First-principles data

Task: estimate the PBEsol result for Ti4C3N [R-3m] (+1.2% biaxial strain in the (0001) plane).
Answer: a 3.059 Å, unit-cell parameter c 29.40 Å, mass per unit volume 5.048 g/cc, average nearest-neighbor distance ⟨d_NN⟩ 2.134 Å, d_min(N–first shell) 2.161 Å and distance from N to its farthest first-shell neighbor 2.161 Å

Q: What does GW (G₀W₀@PBE) give for galena (PbS) [Fm-3m]?
A: The calculated band gap is 0.77 eV.
In the lab, it shows a band gap of 0.41 eV (powder, diffuse reflectance).

Q: What does PBE+U give for LiV6O15F [Amm2]?
A: The max. atomic spin moment m_s is 0.000 μ_B.

Q: What does HSE06@PBE give for CsPbIClBr [Pmmm] (+4.5% shear strain between [010] and [100])?
A: The calculated lowest direct bandgap is 1.907 eV.